Simulation summary

* GdCo3B2 in P6/mmm: LDA electronic DOS in a window of about ±0.4 eV centered on the Fermi energy 0.553 states/eV per atom, spin polarisation in the vicinity of the Fermi level 3.41 %, maximum spin magnetic moment on a single atom 6.884 μB
* Na2SO4 (V): WC calculated electronic band gap 4.99 eV
* Ga4TeSe3 in Cm, 2D form, 2-layer slab: r2SCAN+D3(BJ) VBM depth below vacuum 5.40 eV
* tetragonal BiOI in P4/nmm, 2D form, 2-layer slab: PBE+D3(BJ) cleaving energy 0.31 J/m2
* Fe2CoNi in P4/mmm, (110) surface, 6.1 Å film: PBEsol total magnetic moment per atom 2.02 μ_B/atom
* Ag, (0001) film, about 14 Å thick, with Ti for the outermost Ag: WC electronic DOS in a window of about ±0.2 eV centered on the Fermi energy 0.886 states/eV per atom, spin polarisation in the vicinity of the Fermi level 12.12 %, maximum spin magnetic moment on a single atom 0.611 μB
* Ag3InO2 in R-3m, Ni_In, on 1 of 4 sublattice sites: PBE electronic DOS in a window of about ±0.4 eV centered on the Fermi energy 0.223 states/eV per atom, spin polarisation in the vicinity of the Fermi level -53.93 %, total magnetization of the cell 0.676 μB, maximum spin magnetic moment on a single atom 0.576 μB
* HfTa4C5 in R-3m, neutral Hf vacancy, 40-atom cell: r2SCAN electronic DOS in a window of about ±0.4 eV centered on the Fermi energy 0.265 states/eV per atom
* Sb2Se2Te, 2D form: PBE0@PBE VBM depth below vacuum 6.10 eV
* TiPBr in P3m1, 2D form, 1 ML: LDA (remark: doubtful) electron affinity 4.41 eV
* (110) ZnBeO2 surface in I-42d, film 9.1 angstroms in thickness: PET-OMAD-S (machine-learned potential) surface energy per unit area 1.25 J/m2
* AlSb in F-43m, neutral Al vacancy, 32-atom cell: r2SCAN+D4 (remark: doubtful: the moment doesn't fit the electron count, so bands are partly filled on this k-mesh) calculated widest gap in the density of states around E_F 1.073 eV, calculated energy of the lowest unoccupied state relative to the highest occupied state 0.000 eV; vs expt.: undoped AlSb (F-43m): band gap = 1.6 eV
* FeKCl3 in Pnma: LDA (remark: doubtful: it includes the strain energy of another functional's geometry) E_form -1.46 eV per atom
* In4TeSe2S in R3m, neutral In vacancy (site 3 of 4), 32-atom cell: PBE+D3(BJ) (remark: doubtful: the moment doesn't fit the electron count, so bands are partly filled on this k-mesh) total magnetization of the cell 0.527 μB, maximum spin magnetic moment on a single atom 0.028 μB
* (11-20) AlBN2 surface in P3m1, film 5.7 angstroms in thickness: PBE VBM depth below vacuum 5.06 eV
* SnCoO3 in R-3: PBEsol electronic DOS in a window of about ±0.4 eV centered on the Fermi energy 0.547 states/eV per atom, spin polarisation in the vicinity of the Fermi level -98.43 %, maximum spin magnetic moment on a single atom 2.586 μB